CuLa2Si2 [C2/m] was studied in r2SCAN, where its mean atomic volume equals 23 A^3/atom.
Within r2SCAN+rVV10, Zr3TiCo4Ge4 [Cm] is found to have a mean atomic volume of 15 A^3/atom.
Na6Rb3Sb2AsO12 [I222] was studied in r2SCAN, where its mean atomic volume equals 17 A^3/atom.
Ni2Si [P-62m] was studied in r2SCAN, where its mean atomic volume equals 11 A^3/atom. Measurements on Ni2Si (P63/mmc) find a volume of 10.51 Å³/atom (diffraction).
In2ScLu3F14 [Imm2] was studied in SevenNet-0 (machine-learned potential), where its mean atomic volume equals 16 A^3/atom.
PdCeSb [P63/mmc] was studied in PBEsol, where its mean atomic volume equals 23 A^3/atom.
Within r2SCAN, Cd2Zn2Pd4PtNi3Sc4 [Fmm2] is found to have a mean atomic volume of 16 A^3/atom.
Pt4NiCo3Se16 [P1] was studied in r2SCAN+rVV10, where its mean atomic volume equals 19 A^3/atom.
Within PBEsol, W2Co3Pt4 [C2/m] is found to have a mean atomic volume of 14 A^3/atom.
Within Stillinger-Weber (force field), ZnHg2Cd2Se2S3 [Cm] is found to have a mean atomic volume of 25 A^3/atom.
Within PET-MAD-S 1.6 (machine-learned potential), Sr2MgBi2 [Cmc21] is found to have a mean atomic volume of 36 A^3/atom.
Within r2SCAN, Al3Ti6C2N [P6322] is found to have a mean atomic volume of 14 A^3/atom.
Within PET-OMat-S (machine-learned potential), BiSc4TeS2 [Pmmm] is found to have a mean atomic volume of 23 A^3/atom.
ordered SrS0.2Se0.8 [I4/mmm] was studied in r2SCAN, where its mean atomic volume equals 30 A^3/atom.
Within r2SCAN, rock-salt LaN [Fm-3m] is found to have a mean atomic volume of 19 A^3/atom. Experimentally, LaN (Fm-3m) has a volume of 18.50 Å³/atom (diffraction).
TiErSi [P4/nmm] was studied in PET-OMat-S (machine-learned potential), where its mean atomic volume equals 20 A^3/atom.
Al5IrFe4 [P4/mmm] was studied in r2SCAN (remark: doubtful: it relaxed to a cell whose proportions differ from the given one's by over 8%), where its mean atomic volume equals 13 A^3/atom.
Within rev-vdW-DF2, SnGeSb4Te8 [C2/m] is found to have a mean atomic volume of 32 A^3/atom.
Within PET-OMat-S (machine-learned potential), Pb4AuAgCa2 [P-4m2] is found to have a mean atomic volume of 27 A^3/atom.
Within PBEsol, Mg2HgCd2S4Se [Imm2] is found to have a mean atomic volume of 20 A^3/atom.
TiAl5 [Cmmm] was studied in EAM (force field) (remark: doubtful: it relaxed to a cell whose proportions differ from the given one's by over 8%), where its mean atomic volume equals 17 A^3/atom.
Ag7Au2Cu6 [R3] was studied in PET-MAD-S 1.6 (machine-learned potential), where its mean atomic volume equals 16 A^3/atom.
Within r2SCAN, L12 Ni3Cr is found to have a mean atomic volume of 11 A^3/atom.
Within r2SCAN, CuAu2Ca2 [Immm] is found to have a mean atomic volume of 22 A^3/atom.
Within SevenNet-0 (machine-learned potential), Cd2ZnMg2O5 [Cm] is found to have a mean atomic volume of 14 A^3/atom.
Ca2SrO3 [P-3m1] was studied in PBEsol, where its mean atomic volume equals 15 A^3/atom.
Within optB88-vdW, HfS2 [R-3m] is found to have a mean atomic volume of 22 A^3/atom.
V2Sc2AsP3O16 [Cm] was studied in r2SCAN, where its mean atomic volume equals 11 A^3/atom.
Within PET-OMat-S (machine-learned potential), L12-ordered PtFe3 is found to have a mean atomic volume of 13 A^3/atom. When PtFe3 (Pm-3m) is measured, the volume is 12.97 Å³/atom (diffraction).
Sc3LaI4Br4 [Cm] was studied in rVV10, where its mean atomic volume equals 32 A^3/atom.
LiNbO3-type TiZnO3 [R3c] was studied in WC, where its mean atomic volume equals 10 A^3/atom.
Within PET-OMAD-S (machine-learned potential), Bi2Mg2KRb [P4mm] is found to have a mean atomic volume of 34 A^3/atom.